Simulation summary

Formula & Symmetry & experiment & Theory & Result \\
\hline
MgRuB4 & #65 & - & r²SCAN & enthalpy of formation -0.24 eV per atom \\
CuZr3Te6 & #12 & - & PBEsol & enthalpy of formation -0.77 eV per atom \\
Tb2MgPd & #123 & - & r²SCAN & cell volume per atom 24.4 A^3/atom \\
Cs2BaHg2F4 & #12 & - & HSE06 & theoretical band gap E_g 2.15 eV \\
LiBa2AgTe4 & #115 & - & r²SCAN & photon-energy span of the optically clear window above the lowest-lying plasmon mode 0.42 eV; width of the photon-energy interval showing hyperbolic behaviour 1.53 eV; chroma C* 15; lightness index L* 44; a* 7; CIE 1976 colour parameter b* -14 \\
HfCu2P2 & P-3m1 & - & r²SCAN & cell volume per atom 15.2 A^3/atom \\
KCuMnSe2 & #119 & - & r²SCAN+rVV10 & magnetic moment per atom 0.00 μB per atom \\
cubic Pt3Al & - & Pt3Al (P4/mbm): formation enthalpy -280 kJ/mol (quoted from the de Boer 1988 and Pretorius 1991 compilations) & r²SCAN & enthalpy of formation -0.72 eV per atom \\
KLaSnSe3 & #62 & - & HSE06 & theoretical smallest direct gap 1.35 eV; theoretical electronic band gap E_g with SOC included 1.31 eV; theoretical density 4.59 g/cm^3; energy relative to competing phases 12 meV per atom \\
Sr2RhH5 & #107 & - & HSE06 & theoretical band gap E_g 1.11 eV \\
AlCl3O3 & #176 & - & r²SCAN+D4 & enthalpy of formation -1.02 eV per atom \\
BaCu2As2 & #139 & - & r²SCAN & ω_max(Γ) without LO-TO splitting 188 cm^-1; lowest optical phonon frequency -36 cm^-1 \\
LiAuSe & #63 & - & r²SCAN+rVV10 & magnetic moment per atom 0.00 μB per atom \\
Ga3Ge4P3 & #44 & - & r²SCAN & magnetic moment per atom 0.00 μB per atom \\
ordered Ge0.875Si0.125 & #215 & - & r²SCAN+rVV10 & theoretical density 5.01 g/cm^3; energy relative to competing phases 5 meV per atom; cohesive energy E_c 4.15 eV per atom \\
double perovskite LiBa2OsO6 & - & - & r²SCAN & enthalpy of formation -2.25 eV per atom \\